Calculated properties

Formula & Symmetry & System & Theory & Result & lab value \\
\hline
Au$_4$Ag$_3$Cd$_2$ intermetallic & C2/m & - & GGA-PBEsol & Voigt–Reuss–Hill shear modulus 36.41 GPa; modulus of elasticity (Hill average) 100.0 GPa; frequency of the highest optical mode at Γ in the computed cell 152.9 cm-1; isotropic Poisson ratio (VRH) 0.374; isotropic aggregate V$_P$ 3.565 km s⁻¹; transverse elastic wave velocity in the polycrystal 1.599 km s⁻¹ & - \\
Gd2Ge2O7 & C2/m & - & GGA-PBEsol & largest on-site spin moment 6.858 μ_B & - \\
B$_3$Ca$_4$LiN$_6$ & Im$\bar{3}$m & boron-site gallium, substitution level 1/6 & GW (G0W0@r2SCAN) & computed max. energy gap near E$_F$ 3.267 eV; computed ε(lowest unoccupied) − ε(highest occupied) 3.267 eV & - \\
Mg4Pd2Sn5 & P2/m & - & HSEsol & density of electronic states g(E) within roughly 0.4 eV on either side of the Fermi level 0.325 states/eV per atom & - \\
Ni$_3$CuAl$_2$ intermetallic & Cmmm & neutral vacancy on the nickel sublattice (next to 4 Al, 4 Cu and 4 Ni), 36-atom cell, μ$_i$ = μ$_i$(pure element) & r²SCAN & ΔE$_f$ 1.4 eV & - \\
MnPt5As & P4/mmm & - & GGA-PBEsol & lattice constant a 3.922 Å; c lattice constant 7.044 Å; mass per unit volume 16.93 g/cc; average nearest-neighbor distance 2.589 Å; mean nearest-neighbour (NN) distance of arsenic for a coordination number of 8 2.522 Å & a = 3.931, c = 7.092 Å (tetragonal MgPt5As-type, 300 K, single crystal X-ray diffraction) \\
MgZr$_3$Co$_2$ intermetallic & P4/mmm & (1 0 1) surface, d$_{slab}$ = 8.8 Å & HSE & magnetization M 0.2 μB/atom & - \\
silver zinc aluminum oxide (AgZn$_2$AlO$_4$) & I$\bar{4}$2m & oxygen-site nitrogen, substitution level 1/20 & GGA-PBEsol & computed ε(lowest unoccupied) − ε(highest occupied) 0.162 eV; computed max. energy gap near E$_F$ 0.256 eV & - \\